* In5AlN6 in P3m1, -0.75% biaxial strain in the (0001) plane: PET-MAD-S 1.6 (machine-learned potential) volume per atom 15 A^3/atom
* LaYNi2O6 in Pmc21: PBE+U volume per atom 11 A^3/atom
* GeSi2C2 in R3m, no. 160, at 1.5 gigapascals: GFN1-xTB (tight binding) (remark: doubtful: it relaxed to a cell whose proportions differ from the given one's by over 8%) volume per atom 14 A^3/atom
* GaTiTaO6 in P42nm, no. 102: r2SCAN volume per atom 11 A^3/atom
* L12 PdCu3 in Pm-3m, -1% biaxial strain in the (001) plane: PBEsol volume per atom 12 A^3/atom [lab value: unstrained PdCu3 (Pm-3m): volume = 12.56 Å³/atom (diffraction)]
* Nb2TiVO8 in Cmm2, no. 35: PBEsol volume per atom 11 A^3/atom
* tantalum(IV) chloride (TaCl4) in P4/mcc, no. 124: r2SCAN volume per atom 29 A^3/atom [lab value: TaCl4 (C2/m): volume = 24.57 Å³/atom (diffraction)]
* Ni4Al2BiSb in Pm, no. 6, uniaxial strain ∥ [001]: -1%: PET-OMat-S (machine-learned potential) volume per atom 15 A^3/atom
* Ca2ZrHfO6 in P4/mmm, no. 123: MACE-MPA-0 (machine-learned potential) volume per atom 14 A^3/atom
* GeSiO4 in Cmmm, no. 65: PBEsol volume per atom 9 A^3/atom
* MgNi2O3 in P-3m1, no. 164, -2% biaxial strain parallel to (0001): PET-OMat-S (machine-learned potential) volume per atom 9 A^3/atom
* tetragonal LaOBiS2, uniaxial strain ∥ [110]: -0.75%: PET-MAD-S 1.6+D3(BJ) (machine-learned potential) volume per atom 22 A^3/atom
* HfGeTi2O8 in Pmm2, no. 25: PBEsol volume per atom 11 A^3/atom
* cubic SrZrO3 in Pm-3m: LDA volume per atom 14 A^3/atom [lab value: SrZrO3 (Pnma): volume = 13.79 Å³/atom (diffraction)]
* A15 V3Sn in Pm-3n, no. 223: PBEsol volume per atom 15 A^3/atom [lab value: volume = 15.35 Å³/atom (diffraction)]
* hafnium dioxide (HfO2) in P42/nmc, no. 137, -1% biaxial strain parallel to (110): CHGNet 0.3.0+D3(BJ) (machine-learned potential) volume per atom 11 A^3/atom [lab value: unstrained HfO2 (P21/c): volume = 11.53 Å³/atom (diffraction)]
* Ga5AlAs6 in Cm, no. 8: MACE-MPA-0+D3(BJ) (machine-learned potential) volume per atom 23 A^3/atom
* CdZnSSe in Amm2, no. 38: LDA volume per atom 20 A^3/atom
* matlockite PbFCl: MACE-MPA-0 (machine-learned potential) volume per atom 21 A^3/atom [lab value: volume = 20.31 Å³/atom (diffraction)]
* WMoS2Se2 in P-6m2, no. 187, +1% biaxial strain parallel to (0001): GFN1-xTB (tight binding) (remark: doubtful: it relaxed to a cell whose proportions differ from the given one's by over 8%) volume per atom 18 A^3/atom
* fluorite zirconium oxide, at 10 gigapascals: PBEsol volume per atom 10 A^3/atom [lab value: ZrO2 (Fm-3m) at ambient pressure: volume = 10.99 Å³/atom (diffraction)]
* Co3RhAl4 in Im-3m, no. 229, -0.75% biaxial strain parallel to (110): PBE volume per atom 12 A^3/atom
* La2YScO6 in Amm2: PBEsol volume per atom 15 A^3/atom
* TiWO5 in I4mm: PBE volume per atom 18 A^3/atom
* SrZrZn4Sb4 in P2/m, no. 10, +3% biaxial strain parallel to (001): PBEsol volume per atom 25 A^3/atom
* Sr2InTaO6 in C2/m, no. 12, +1% biaxial strain parallel to (100): PBE volume per atom 14 A^3/atom [lab value: unstrained Sr2InTaO6 (C2/m): volume = 13.61 Å³/atom (diffraction)]
* LiAg2Cd in Fm-3m, no. 225: PET-MAD-S 1.6 (machine-learned potential) volume per atom 17 A^3/atom
* molybdenum (Mo): EAM (force field) volume per atom 16 A^3/atom [lab value: volume = 15.58 Å³/atom (diffraction)]
* Li2MgMn3O8 in R-3m: PBEsol volume per atom 10 A^3/atom
* InGa5As3Sb3 in P3m1, no. 156: PET-OMat-S+D3(BJ) (machine-learned potential) volume per atom 27 A^3/atom
* FePdNi in Imm2, no. 44, uniaxial strain ∥ [010]: -2%: EAM (force field) volume per atom 13 A^3/atom
* indium(II) sulfide (InS) in Pnnm, no. 58, relaxed from the Pnnm structure: SCAN volume per atom 25 A^3/atom [lab value: volume = 23.29 Å³/atom (diffraction)]